formula, symmetry, case, measured, method, result
palmierite-type Ba₃V₂O₈, -, -1.5% biaxial strain in the (0001) plane, "unstrained Ba3V2O8 (R-3m): density 5.14 g/cm³; unstrained Ba3V2O8 (R-3m): a = 5.773, c = 21.339 Å (diffraction)", DFT-r2SCAN, unit-cell parameter a 5.703 Å; lattice parameter c 21.57 Å; D_calc 5.263 g cm⁻³; mean nearest-neighbour distance 1.931 Å; minimum first-shell distance around O 1.701 Å; maximum first-shell bond length around oxygen 1.711 Å
anticotunnite Li₂O, -, -0.8% uniaxial strain along [100], "unstrained Li2O (Fm-3m): density 2010 kg/m³ (298 K, theoretical density)", DFT-HSE06, unit-cell parameter a 5.005 Å; unit cell dimension b 3.088 Å; lattice parameter c 5.825 Å; D_calc 2.204 g cm⁻³; mean nearest-neighbour distance 1.936 Å; minimum first-shell distance around O 1.934 Å
Co₂CuSi₂, No. 127, -, -, DFT-r2SCAN, unit-cell parameter a 6.551 Å; lattice parameter c 2.568 Å; D_calc 7.160 g cm⁻³; mean nearest-neighbour distance 2.336 Å
NaLi2BiI6, R3, +3% biaxial strain in the (0001) plane, -, DFT-r2SCAN, unit-cell parameter a 7.920 Å; lattice parameter c 20.68 Å; D_calc 4.468 g cm⁻³; mean nearest-neighbour distance 3.040 Å; minimum first-shell distance around I 2.975 Å; maximum first-shell bond length around iodine 3.309 Å